Computed values

spinel Li2NiMn3O8
functional: r2SCAN+U
calculated smallest direct gap: 2.59 eV

Cu2O(SO4) (C2/c)
functional: r2SCAN+U
calculated smallest direct gap: 2.06 eV

Cs2AgVSe4 (Fddd, #70)
functional: DFT-HSE06
calculated smallest direct gap: 2.22 eV
D_calc: 3.09 g/cm3
energy relative to competing phases: 101 meV per atom

Sr2CuO3 (Immm, #71)
functional: DFT-HSE06
calculated smallest direct gap: 3.46 eV
expt.: optical gap = 1.5 eV (roughly, the absorption edge, at an unstated temperature)

HfZr2N4 (Pnma, #62)
functional: DFT-r2SCAN
calculated smallest direct gap: 1.25 eV

KSbTe2 (R-3m, #166)
functional: r2SCAN+rVV10
calculated smallest direct gap: 1.40 eV

Rb3Ag3Bi2 (R-3m, #166)
functional: DFT-HSE06
calculated smallest direct gap: 1.82 eV
calculated band gap in the presence of spin-orbit coupling: 1.31 eV

B2O3 (P32, #145)
functional: r2SCANh
calculated smallest direct gap: 10.34 eV
D_calc: 3.17 g/cm3
energy relative to competing phases: 25 meV per atom
expt.: B2O3 (amorphous): density = 1.8 g/cm³ (ambient conditions)

CdCl2-type CoCl2 (R-3m)
functional: r2SCAN+U+rVV10
calculated smallest direct gap: 3.21 eV
expt.: optical gap = 3.35 eV (single crystal, charge-transfer absorption edge)

C5A3 (Ca5Al6O14)
functional: DFT-HSE06
calculated smallest direct gap: 6.00 eV

Ca2Ga2O5 (Ima2, #46)
functional: r2SCANh
calculated smallest direct gap: 3.91 eV
D_calc: 4.61 g/cm3
energy relative to competing phases: 7 meV per atom

LiFeAlH6 (R3)
functional: DFT-HSE06
calculated smallest direct gap: 4.11 eV

ordered Mg3Sb1.5As0.5 (P3m1, #156)
functional: HSE06+D3
calculated smallest direct gap: 1.29 eV
D_calc: 4.17 g/cm3
energy relative to competing phases: 16 meV per atom

Cs4OI2 (I4/mmm)
functional: DFT-HSE06
calculated smallest direct gap: 2.02 eV

Na2RuSbO6 (R-3)
functional: DFT-HSE06
calculated smallest direct gap: 2.38 eV

KAgCuF6 (C2/c, #15)
functional: r2SCAN+rVV10
calculated smallest direct gap: 0.92 eV

LiAl(CO3)2·10H2O (P-1, #2)
functional: DFT-HSE06
calculated smallest direct gap: 7.04 eV

LaAlZrO5 (C2)
functional: DFT-r2SCAN
calculated smallest direct gap: 3.46 eV

TeSe2 (Ama2, #40)
functional: DFT-HSE06
calculated smallest direct gap: 2.07 eV

AuRhO2 (R-3m)
functional: DFT-HSE06
calculated smallest direct gap: 2.52 eV

Ba3Sb2P4 (Cc, #9)
functional: DFT-r2SCAN
calculated smallest direct gap: 0.62 eV

Bi2ZnO4 (Cc)
functional: DFT-HSE06
calculated smallest direct gap: 2.69 eV

Mn2WO7 (P21/c, #14)
functional: r2SCAN+U+rVV10
calculated smallest direct gap: 1.79 eV

HfWO4 (P21/c)
functional: DFT-HSE06
calculated smallest direct gap: 0.89 eV